Calculated properties

We ran r²SCAN on NaLaZr2O6 (space group Imm2) (+3.6% biaxial strain in the (001) plane) and found that its calculated band gap is 3.99 eV.

As measured, BiCrO3 (monoclinic distorted perovskite, C2/c) has an ordered moment of 2.55 μB (powder, for Cr, neutron diffraction). We ran TPSS on BiCrO3 (space group P4mm) (remark: not the ground state) and found that its largest spin moment on one atom is 2.695 μB.

When HfZrCN (space group Pm) (+2% uniaxial strain along [010]) is calculated with PBEsol, the longest distance from C to its first shell of neighbours is 2.325 Å and the mean transverse strain is -0.420 %.

In the lab, Cs3ZnCl5 (I4/mcm) shows a volume of 34.39 Å³/atom (292 K, diffraction). When Cs3ZnCl5 (space group I4/mcm) is calculated with PBEsol, the volume is 33.2 Å³/atom.

When Hf2S3Se (space group P3m1) is calculated with PBE+D3(BJ), the density is 6.605 g/cm³, the mean distance to the nearest neighbour is 2.563 Å, the lattice constant a is 3.634 Å and the mean distance from the Hf site to its 6 nearest neighbours is 2.574 Å.

When cubic perovskite SrTiO3 (+3% uniaxial strain along [001]) is calculated with PBEsol, the energy relative to the unstrained cell is 8.871 meV/atom and the uniaxial stress, positive in tension is 7.892 GPa.

When cubic Ba2BiTaO6 (space group Fm-3m) (-0.75% uniaxial strain along [001]) is calculated with PET-MAD-S 1.6+D3(BJ) (machine-learned potential) (remark: without LO-TO splitting), the highest zone-center phonon frequency is 796 cm-1.

Experiment gives unstrained Li2BeSiO4 (Pc) a volume of 8.88 Å³/atom (diffraction). When Li2BeSiO4 (space group Pc) (+0.75% uniaxial strain along [010]) is calculated with CHGNet 0.3.0+D3(BJ) (machine-learned potential), the volume is 8.8 Å³/atom.

Experimentally, LiMgPdSn (F-43m) has a volume of 16.54 Å³/atom (diffraction). When LiMgPdSn (space group F-43m) is calculated with PBEsol, the volume is 16.6 Å³/atom.

We ran AM05 on Zn3SeTe2 (space group I-4m2) (Imm2 order) (remark: doubtful: it includes the strain energy of another functional's geometry) and found that its energy relative to the I-4m2 order is -0.001 meV/atom.

We ran HSE06@PBE on Li2NbSbO6 (space group R3) and found that its calculated band gap is 4.69 eV.

When ZrNbCN (space group R3m) is calculated with PBEsol, the density of states within about 0.2 eV of the Fermi level is 0.337 states/eV per atom and the mean Fermi velocity is 6.563 10⁵ m/s.